First-principles data

ZrO2 (P21/m)
functional: HSE06
calculated E_g: 5.89 eV
measured: ZrO2 (phase not stated): band gap = 5.6 eV (nominal reported gap)

orthorhombic YRhO3 (Cmcm)
functional: HSE06
calculated E_g: 3.03 eV

rhombohedral Cs14TlAg7In6Cl42 (R-3)
functional: HSEsol
calculated E_g: 1.94 eV

tetragonal Sr2LaAl3Sn2O12 (I41/acd)
functional: r2SCAN+rVV10
calculated E_g: 4.28 eV

hexagonal MgPt3B2 (P6222)
functional: HSE06
calculated E_g: 0.00 eV

AgBi8Sc7(BO3)16 (P-1)
functional: r2SCANh
calculated E_g: 1.52 eV

orthorhombic BiCdO2Br (Amm2)
functional: HSE06
calculated E_g: 3.00 eV
measured: BiCdO2Br (alloy, I4/mmm): band gap = 2.76 eV (nanostructure, diffuse reflectance)

tetragonal Ti3Ta2Re4Pd (P4/mmm)
functional: r2SCAN
calculated E_g: 0.00 eV

monoclinic Cu5AuGa2Al4O12 (P2/m)
functional: DD-r2SCANH with spin-orbit coupling
calculated E_g: 3.23 eV

cubic K2NbSbO6 (Fm-3m)
functional: HSE06
calculated E_g: 4.05 eV

hexagonal SrSn3O4 (P-62c)
functional: HSE06
calculated E_g: 2.35 eV

Y7Cr8O24 (Cm)
functional: HSE06
calculated E_g: 1.03 eV

MgSnTaS6 (P312)
functional: r2SCAN
calculated E_g: 0.00 eV

orthorhombic OsSeS (Pca21)
functional: HSEsol
calculated E_g: 0.75 eV

NbVO5 (P4/n)
functional: HSE06
calculated E_g: 3.31 eV

monoclinic LiAl5Sb4Te2 (C2)
functional: HSE06
calculated E_g: 1.82 eV